Calculated properties

- AsTe2 (space group C2/m): LC-ωPBE (remark: doubtful: the k-points may have missed a band edge, or a crossing of bands) calculated VBM–CBM gap 5.7 eV
- Sc2GaAlN4 (space group I-4), -1.5% uniaxial strain along [110]: evGW0@r²SCAN calculated VBM–CBM gap 4.1 eV
- Fe2P-type palladium silicide: DFT (PBEsol) calculated VBM–CBM gap 0.0 eV [measured: band gap 0 eV (a metal, no gap)]
- intermetallic Sc5Zn4Al (space group P4/mmm): HSE06 hybrid DFT calculated VBM–CBM gap 0.0 eV
- C10H4As2S2 (space group P21/c): HSE06+D3(BJ) calculated VBM–CBM gap 1.9 eV
- ZnMoO4 (zinc molybdate) (space group C2/c): HISS calculated VBM–CBM gap 4.7 eV [measured: ZnMoO4 (wolframite, P2/c): band gap 3.22 eV]
- Ca3Sc2O6 (calcium scandium oxide) (space group I4/mmm), on the lattice of Ca3Ga2O6: DFT (PBEsol) calculated VBM–CBM gap 2.9 eV
- demicheleite-(Br) (bismuth sulfide bromide): DFT-LDA calculated VBM–CBM gap 1.7 eV [measured: band gap 1.95 eV (experimental value quoted from Springer Materials)]
- SnHf4S3Se7 (space group P3m1): PBE0 calculated VBM–CBM gap 1.7 eV
- C14H12F12I2N2 (space group P-1): HISS calculated VBM–CBM gap 5.7 eV
- TaVGe (space group P-62m): HSE06 hybrid DFT calculated VBM–CBM gap 0.0 eV
- ordered Ba0.5Sr0.5HgSb (space group P-3m1), at 6 GPa: r2SCAN meta-GGA calculated VBM–CBM gap 0.0 eV
- Ta2VTiHfC5 (space group Pm): WC calculated VBM–CBM gap 0.0 eV
- CuSrSF (space group P4/nmm), -2.4% uniaxial strain along [001]: DFT (PBEsol) calculated VBM–CBM gap 1.7 eV [measured: unstrained CuSrSF (P4/nmm): band gap 3.1 eV]
- ordered Ta0.5Nb0.5W0.5Mo0.5 (space group F-43m), +2.25% uniaxial strain along [001]: HSE06 hybrid DFT calculated VBM–CBM gap 0.0 eV
- HfSn2Te6 (hafnium tin telluride) (space group C2/m), -1.5% uniaxial strain along [001], other dimensions held: HSE06+D3(BJ) calculated VBM–CBM gap 0.0 eV